First-principles data

1. InAl2As3 [P3m1], (11-20) surface, 8.2 Å film: WC ionization potential 5.1 eV
2. tetragonal BiFIn2 [#129]: PBE+D3(BJ) lattice constant a 4.065 Å, c-axis lattice parameter 12.27 Å
3. trigonal S7Se3Sn5 [#156], As_S defect (site 6 of 7), 4.76% As: PBE+D3(BJ) lattice constant a 3.746 Å, c-axis lattice parameter 28.61 Å, doped-site bond distance d_avg, averaged over the 3 nearest neighbours 2.699 Å, volume change per atom -1.078 %
4. zinc(II) sulfide (ZnS), (10-10) thin film, about 10 Å thick, with Te for the outermost S: DFT-LDA CBM depth below vacuum 4.0 eV
5. 1T-titanium(IV) selenide, 2D sheet, 3 layers: DFT-LDA N(E) within ~0.2 eV of E_F 0.296 states/eV per atom
6. TaNbAsP [Imm2]: DFT (PBE) (remark: doubtful: it includes the strain energy of another functional's geometry) ΔE_f -0.8 eV/atom
7. hexagonal MoTe4Ti [#187], neutral V_Mo defect, 24-atom cell, from the pure elements: rev-vdW-DF2 ΔE_f 3.0 eV
8. trigonal Ag6As4Na3P2Sc3 [#150]: PET-MAD-S 1.6 (machine-learned potential) transverse wave speed c_T in a polycrystalline solid 2.323 km/s, elastic Debye temperature θ_D 287.4 K
9. orthorhombic digold trioxide (Au2O3) [#43], (010) slab, 6.4 Å film: BLYP CBM depth below vacuum 6.2 eV
10. tetragonal tin monophosphide, (100) slab, 5.8 Å film: DFT (PBE) mean NN distance 2.601 Å, geometric slab thickness excluding atomic radii 3.736 Å, min. internuclear distance 2.574 Å
11. tetragonal BaP2Ru2 [#139], (101) slab, 11.4 Å film: MACE-MPA-0 (machine-learned potential) specific surface energy 1.3 J/m2
12. AuCuSn2 [P-6m2], Pb substituting for Sn (next to 6 Au), 1 in 16: PBE+D3(BJ) (remark: doubtful: it includes the strain energy of another functional's geometry) energy of substitution 0.4 eV
13. moissanite-6H (carborundum), Al_Si defect (site 3 of 3), 1 in 24: PET-OMAD-S+D3(BJ) (machine-learned potential) energy of substitution 1.6 eV
14. SnSiO4 [P21/c], (010) surface, 6.8 Å film: HSE06 hybrid DFT calculated minimum vertical band gap 3.775 eV
15. NiPtAs4 [P21/c], Sn substituting for As (next to 1 As, 2 Ni and 1 Pt), 1 in 16: AM05 (remark: doubtful: it includes the strain energy of another functional's geometry) energy of substitution 0.5 eV
16. monoclinic GeO8Si3 [#10], neutral V_Si defect (site 1 of 2), 48-atom cell: DFT (PBEsol) (remark: doubtful: the moment doesn't fit the electron count, so bands are partly filled on this k-mesh) calculated maximum gap around the Fermi energy 3.794 eV, calculated HOMO-LUMO gap 0.000 eV
17. trigonal Ge4SiSn [#156]: DFT (PBE) lattice constant a 4.159 Å, c-axis lattice parameter 10.12 Å
18. monoclinic Cd5MgO6 [#8]: DFT (PBE) average nearest-neighbor distance around Cd (CN = 4) 2.216 Å
19. rutile titania: MACE-MPA-0+D3(BJ) (machine-learned potential) average volume per atom 10 Å³/atom [observed: volume = 10.41 Å³/atom (diffraction)]
20. monoclinic Ge3Si [#12]: r2SCAN meta-GGA ΔE_f 0.0 eV/atom
21. tetragonal yttrium orthotantalate (YTaO4) [#119], (100) slab, 4.0 Å film: DFT (PBE) mean NN distance 1.969 Å, geometric slab thickness excluding atomic radii 3.101 Å, min. internuclear distance 1.835 Å
22. MgHg2S3 [P3m1], (11-20) surface, 4.1 Å film: r2SCAN meta-GGA specific surface energy 0.3 J/m2
23. orthorhombic titanium monosilicide (TiSi) [#65], (010) slab, 10.3 Å film: DFT (PBEsol) mean NN distance 2.622 Å, geometric slab thickness excluding atomic radii 8.317 Å, min. internuclear distance 2.621 Å
24. rhombohedral Al3LuO6 [#146], Hg_Al defect (site 1 of 3), 1 in 12: DFT (PBEsol) lattice constant a 5.046 Å, c-axis lattice parameter 13.21 Å, doped-site bond distance d_avg, averaged over the 6 nearest neighbours 2.270 Å, volume change per atom 2.363 %
25. SnGe2N4 [P21/m]: PBE0@PBE calculated minimum vertical band gap 2.901 eV
26. Bi3SbSe6, 2D sheet: DFT (PBEsol) (remark: doubtful) ionization potential 5.8 eV
27. cubic BaMg2Tl [#225], Hg_Tl defect, 1 in 8: SevenNet-l3i5 (machine-learned potential) energy of substitution -0.1 eV
28. triclinic AlAsGaIn2Sb3 [#1], Si_In defect (next to 1 As and 3 Sb), 1 in 8: r2SCAN meta-GGA (remark: doubtful) energy of substitution 1.4 eV
29. hexagonal BrN2ScV2 [#187], (11-20) slab, 9.4 Å film: DFT (PBE) specific surface energy 0.5 J/m2
30. hexagonal strontium digallide (SrGa2) [#191], neutral V_Sr defect, 24-atom cell: TPSS N(E) within ~0.4 eV of E_F 0.517 states/eV per atom
31. beta1-AlCu3, neutral Al_Cu defect (next to 8 Cu), 32-atom cell: r2SCAN+D3(BJ)-ATM N(E) within ~0.4 eV of E_F 0.259 states/eV per atom
32. tetragonal Cl2Cs2F4Si [#139]: DFT (PBEsol) m_h* (harmonic average over directions) 2.025 mₑ